DFT results

According to SevenNet-0 (machine-learned potential), TiC (titanium(IV) carbide) (space group P6<sub>3</sub>/mmc, #194) has a cell volume per atom of 12.3 Å³/atom. When TiC (Fm-3m) is measured, the volume is 10.13 Å³/atom (diffraction). According to DFT-PBEsol, ordered In<sub>0.75</sub>Al<sub>0.25</sub>P (space group Amm2, #38) has a cell volume per atom of 24.1 Å³/atom. At the DFT-r2SCAN level, ilmenite-type cobalt titanium trioxide shows a cell volume per atom of 10.2 Å³/atom. In the lab, it shows a volume of 10.31 Å³/atom (diffraction). At the MEAM (force field) level, L12 Pd<sub>3</sub>Fe (space group Pm-3m, #221) shows a cell volume per atom of 14.2 Å³/atom.